DFT results

| formula | symmetry | system | functional | remark | result | experimental value |
|---|---|---|---|---|---|---|
| monoclinic iron nickel boride (FeNiB2) | P21/m | (010) surface, 7.5 Å film | DFT (PBEsol) | doubtful: the gap is so narrow that the bands may be crossed or inverted | computed E_gap 0.08 eV | - |
| tetragonal Pb4SSe3 | P4/mmm | As_S, 1 in 4 | DFT (PBEsol) | - | energy of substitution 1.51 eV | - |
| rhombohedral Cd4SSeTe2 | R3m | neutral V_Se, 32-atom cell | DFT (PBE) | - | mean radial displacement of the defect's first coordination shell (positive outward) -0.107 Å; largest displacement magnitude among host-lattice atoms 0.916 Å | - |
| orthorhombic ruthenium nickel silicide (RuNiSi2) | Pmn21 | - | DFT-LDA | doubtful: it includes the strain energy of another functional's geometry | formation energy from the elements -0.61 eV/atom | - |
| hafnium zirconium selenide (HfZrSe4) | - | nanosheet | DFT (PBE) | - | conduction band minimum below the vacuum level 5.08 eV | - |
| orthorhombic tantalum tungsten molybdenum phosphide (Ta2WMoP4) | Amm2 | neutral V_P (next to 1 Mo, 4 Ta and 1 W), 24-atom cell | r2SCAN+D3(BJ)-ATM | - | mean density of states in a window of roughly ±0.4 eV centred on E_F 0.429 states/eV per atom | - |
| wurtzite CdS | - | - | HSEsol | - | computed E_gap 2.00 eV | band gap = 2.42 eV |
| wurtzite MgTe (11-20) | - | 16.0 Å film | HSE06@PBE | - | conduction band minimum below the vacuum level 2.94 eV | - |
| tetragonal Cd2ZnS2Se (100) | I-4m2 | 8.1 Å film | HSE06@PBE | - | computed direct gap E_g,dir 2.436 eV | - |
| antifluorite Rb2Se (111) | - | 13.8 Å film | MACE-MPA-0 (machine-learned potential) | - | surface formation energy 0.12 J/m² | - |
| hexagonal intermetallic LaPd5 | P6/mmm | - | rSCAN | - | mean density of states in a window of roughly ±0.4 eV centred on E_F 0.694 states/eV per atom | - |
| orthorhombic Sn2S3Te | Ima2 | Bi_Sn (next to 4 S and 2 Te), 25% Bi | LAK | - | mean density of states in a window of roughly ±0.4 eV centred on E_F 0.222 states/eV per atom | - |
| monoclinic intermetallic MgPb (100) | C2/m | 5.5 Å film | DFT-LDA | doubtful: it includes the strain energy of another functional's geometry | surface formation energy 0.50 J/m² | - |
| CuPt-ordered InGaSb2 (11-20) | - | 4.5 Å film | DFT (PBE) | - | VBM depth below vacuum 4.83 eV | - |
| tetragonal Li2CN2 | I4/mmm | - | DFT (PBEsol) | - | volume 11.6 Å³ per atom | volume = 11.78 Å³/atom (diffraction) |
| cubic manganese platinum arsenide (MnPtAs) | F-43m | (110) surface, 8.4 Å film | DFT (PBEsol) | - | surface formation energy 1.28 J/m² | - |
| FeIn2S4 | Fd-3m | Co substituting for In, 12.5% Co | DFT (PBE) | - | mean density of states in a window of roughly ±0.4 eV centred on E_F 0.420 states/eV per atom; near-E_F spin polarization -82.07 %; net μ_spin per cell 16 Bohr magnetons; highest spin magnetic moment among all atomic sites 3.279 Bohr magnetons | - |
| B2 AlRu | Pm-3m | (110) surface, 8.4 Å film | PET-OMat-S (machine-learned potential) | - | surface formation energy 2.11 J/m² | - |
| In2AsBi | - | nanosheet | PBEsol+SOC | doubtful: the average over energy may be far from the value at the Fermi level itself, and can even change the other way | mean density of states in a window of roughly ±0.4 eV centred on E_F 0.271 states/eV per atom | - |
| monoclinic BiSbSeTe2 | P21/m | - | HSEsol | - | computed direct gap E_g,dir 0.446 eV | - |
| orthorhombic Hf2SiGeO8 | Immm | - | DFT (PBE) | - | polycrystalline transverse sound velocity 3.880 km s⁻¹; θ_D from the mean sound velocity 582.5 K | - |
| orthorhombic lithium chromium oxide (LiCr3O8) | Pnnm | Be_Li, 1 in 4 | r2SCAN meta-GGA | not the ground state; doubtful: a label or description may not fit the structure that was computed | ⟨d_NN⟩ (dopant site, 6-fold coordination) 2.015 Å | - |
| w-BN | - | - | DFT (PBEsol) | - | volume 5.9 Å³ per atom | BN (F-43m): volume = 5.91 Å³/atom (diffraction) |
| orthorhombic nickel gallium antimonide (Ni2GaSb) | Pmn21 | - | DFT (PBE) | - | mean density of states in a window of roughly ±0.2 eV centred on E_F 0.316 states/eV per atom | - |
| cubic Mg2SiO4 | Fd-3m | - | mBJ | - | computed maximum gap around the Fermi energy 7.021 eV; computed energy separation between the highest filled and lowest empty states 7.021 eV | Mg2SiO4 (forsterite, Pnma): optical gap = 7.5 eV (single crystal, onset of absorption, possibly excitonic, band gap may be higher, optical transmission) |
| 2H-SnS2 | - | nanosheet, 4 layers | HSE06@PBE | - | computed E_gap 2.20 eV | SnS2 (P-3m1): band gap = 2.27 eV (monolayer) |
| CsCl-type CoSi | Pm-3m | - | vdW-DF | - | net magnetization 0.25 μ_B/atom | - |
| tantalum boride (TaB2) | - | slab cut parallel to the (11-20) plane, about 9 Å thick, with Mo for the outermost Ta | r2SCAN meta-GGA | - | E_vac − E_F 5.26 eV | - |
| TaWN2 | P3m1 | (11-20) surface, 4.5 Å film | DFT (PBEsol) | - | E_vac − E_F 3.54 eV | - |
| WCoSi4 | P4/mmm | - | DFT (PBEsol) | - | mean density of states in a window of roughly ±0.4 eV centred on E_F 0.293 states/eV per atom | - |
| LiAlS2 | P3m1 | neutral S-on-Li antisite, 36-atom cell, from the pure elements | MACE-MPA-0 (machine-learned potential) | - | defect formation energy 4.06 eV | - |
| monoclinic Bi3SbTe6 | Pm | nanosheet, 1 layer | rev-vdW-DF2 | - | VBM depth below vacuum 5.46 eV | - |